{"compound": "TaNbC", "space_group": "P3m1", "method": "DFT (PBEsol)", "resistivity times mean free path, ρλ (mean over directions) [10⁻¹⁶ Ω m²]": 27.68, "resistivity times mean free path, ρλ (in the basal plane) [10⁻¹⁶ Ω m²]": 28.95, "resistivity times mean free path, ρλ (along c) [10⁻¹⁶ Ω m²]": 25.46, "Poisson's ratio (Hill average)": 0.288, "longitudinal speed of sound in a polycrystal [km/s]": 6.038, "transverse speed of sound in a polycrystal [km/s]": 3.293}
{"compound": "HfNbCN", "space_group": "I41md", "system": "at the lattice parameters of TiNbCN", "method": "DFT (PBEsol)", "mean distance to the nearest neighbour [Å]": 2.152, "mean distance from the Hf site to its 6 nearest neighbours [Å]": 2.168}
{"compound": "TaAs2", "space_group": "I4/mmm", "method": "r2SCAN meta-GGA", "volume [Å³ per atom]": 16.6}
{"compound": "MgGeN2", "space_group": "R-3m", "system": "uniaxial strain ∥ [0001]: -0.8%", "method": "DFT (PBE)", "energy relative to the unstrained cell [meV/atom]": 0.843, "uniaxial stress, positive in tension [GPa]": -3.261}
{"compound": "cubic SrF2", "system": "under 3 GPa", "expt.": "SrF2 (Fm-3m) at ambient pressure: transverse speed of sound = 2.852 km/s (260 K, Hill average of single-crystal elastic constants), Debye temperature = 380 K (from elastic constants, ultrasonic elastic constants at low temperature); SrF2 (fluorite, Fm-3m) at ambient pressure: longitudinal speed of sound = 5.21 km/s (polycrystal)", "method": "PET-OMAD-S (machine-learned potential)", "longitudinal speed of sound in a polycrystal [km/s]": 5.387, "transverse speed of sound in a polycrystal [km/s]": 2.850, "elastic Debye temperature [K]": 381.9}
{"compound": "L12 LaPd3", "method": "DFT-LDA", "remark": "doubtful", "mean Fermi velocity [10⁵ m/s]": 7.393}
{"compound": "AlSb", "system": "under 6 GPa", "expt.": "AlSb (F-43m) at ambient pressure: shear modulus = 31.9 GPa, C44 = 41.5 GPa (300 K); AlSb (cubic ZnS structure, F-43m) at ambient pressure: C12 = 44.3 GPa; AlSb (sphalerite, F-43m) at ambient pressure: C11 = 89.39 GPa (300 K, ultrasonic wave propagation); AlSb (zincblende, F-43m) at ambient pressure: Young's modulus = 79.4 GPa (isotropic polycrystal average)", "method": "DFT-LDA", "shear modulus (Hill average) [GPa]": 29.98, "Young's modulus (Hill average) [GPa]": 80.12, "elastic constant C11 [GPa]": 107.6, "elastic constant C12 [GPa]": 68.33, "elastic constant C44 [GPa]": 39.83}
{"compound": "NbO", "space_group": "Pm-3m", "expt.": "Debye temperature = 657 K (ordered defect NaCl, calorimetric, extrapolated to 0 K)", "method": "PET-OMAD-S (machine-learned potential)", "longitudinal speed of sound in a polycrystal [km/s]": 7.307, "transverse speed of sound in a polycrystal [km/s]": 3.993, "elastic Debye temperature [K]": 574.5}
{"compound": "NaH", "space_group": "Fm-3m", "system": "at 6 GPa", "method": "DFT (PBEsol)", "computed smallest direct gap [eV]": 4.881}
{"compound": "AlB2-type VB2", "space_group": "P6/mmm", "expt.": "resistivity = 13 μΩ cm (295 K, handbook value)", "method": "r2SCAN meta-GGA", "phonon-limited resistivity at 300 K [μΩ cm]": 8.1}
{"compound": "CuAu-ordered InGaP2", "space_group": "P-4m2", "method": "rSCAN", "volume [Å³ per atom]": 22.8}
{"compound": "α-Sn", "space_group": "Fd-3m", "system": "at 2 GPa", "expt.": "Sn (Fd-3m) at ambient pressure: volume = 34.19 Å³/atom (diffraction)", "method": "DFT (PBE)", "volume [Å³ per atom]": 35.4}
{"compound": "Al2BN3", "space_group": "I-4m2", "method": "DFT (PBEsol)", "remark": "without LO-TO splitting", "highest zone-center phonon [cm⁻¹]": 973}
{"compound": "Sr2NBr", "space_group": "R-3m", "method": "DFT (PBEsol)", "computed smallest direct gap [eV]": 1.835}
{"compound": "ZnSe", "system": "+0.75% (001) biaxial strain", "expt.": "unstrained ZnSe (zincblende, F-43m): band gap = 2.7 eV (298 K)", "method": "HSE06@PBE", "computed smallest direct gap [eV]": 2.300}
{"compound": "Ag", "expt.": "a = 4.086 Å (fcc, 298 K), density = 10.49 g/cm³ (cubic)", "method": "DFT (PBEsol)", "lattice constant a [Å]": 4.053, "density [g/cm³]": 10.76, "mean distance to the nearest neighbour [Å]": 2.866, "shortest distance from Ag to its first shell of neighbours [Å]": 2.866, "longest distance from Ag to its first shell of neighbours [Å]": 2.866}